Computed values

CdHgS<sub>8</sub>Zn<sub>6</sub> (#156), shear strain of +6.75% between the [11-20] and [1-100] directions by DFT (PBE) => conduction-band effective mass 0.17 m_0
Be (#136) by rVV10 => atomic volume 7.9 Å³/atom; vs experiment: Be (P63/mmc): volume = 8.11 Å³/atom (diffraction)
V4AlTe8 (F-43m) by SevenNet-0 (machine-learned potential) => formation energy from the elements -0.37 eV atom⁻¹
diamond-cubic Ge by rSCAN (remark: without LO-TO splitting) => maximum zone-center phonon frequency (no LO-TO splitting) 297 cm-1; vs experiment: highest zone-centre phonon = 300.5 cm⁻¹ (diamond cubic, 300 K, micro-Raman spectroscopy)
MgCuSn (F-43m) by PET-OMAD-S (machine-learned potential) => atomic volume 19.4 Å³/atom; vs experiment: volume = 20.09 Å³/atom (diffraction)
IrRu (#187) by DFT (PBEsol) => electronic DOS in a window of about ±0.2 eV centered on the Fermi energy 0.862 states/eV per atom, average band velocity magnitude at E<sub>F</sub> 5.624 10⁵ m/s
NiCu2 (I4/mmm) by DFT (PBE) => electronic DOS in a window of about ±0.2 eV centered on the Fermi energy 0.651 states/eV per atom, average band velocity magnitude at E<sub>F</sub> 4.584 10⁵ m/s
Co3PO4F3 (R3) by DFT (r2SCAN) => calculated lowest unoccupied minus highest occupied band energy on the Brillouin-zone sampling grid (can exceed the band gap, 0 if smaller than 0.1 eV) 1.94 eV
K5NCl2 (P4/mmm) by revPBE => atomic volume 34.8 Å³/atom
Ge<sub>4</sub>NbTi (#22) by DFT-LDA => electronic DOS in a window of about ±0.2 eV centered on the Fermi energy 0.367 states/eV per atom
NiSeTe (#156), +1% strain applied along the [0001] axis by PET-OMat-S (machine-learned potential) => E(ε) − E(0) 0.376 meV/atom, uniaxial normal stress (compression negative) 0.520 GPa
Pb<sub>6</sub>SSe<sub>2</sub>Te<sub>3</sub> (#5), +2.4% (100) biaxial strain by DFT (PBE) => maximum first-shell Pb–neighbour separation r<sub>max</sub> 3.571 Å, out-of-plane strain ε<sub>⊥</sub> for the (100) orientation -1.951 %
SSb<sub>2</sub>SeTe (#160), +1.5% (0001) biaxial strain by PBE+D3 => atomic volume 28.5 Å³/atom
Re<sub>2</sub>Zn (#139), using the Re<sub>2</sub>Al cell parameters by SCAN => electronic DOS in a window of about ±0.2 eV centered on the Fermi energy 0.467 states/eV per atom, average band velocity magnitude at E<sub>F</sub> 4.885 10⁵ m/s
beta-I<sub>2</sub>Pt by DFT-LDA => atomic volume 28.4 Å³/atom
NaLiClI (P4/mmm) by PET-MAD-S 1.6 (machine-learned potential) => formation energy from the elements -1.76 eV atom⁻¹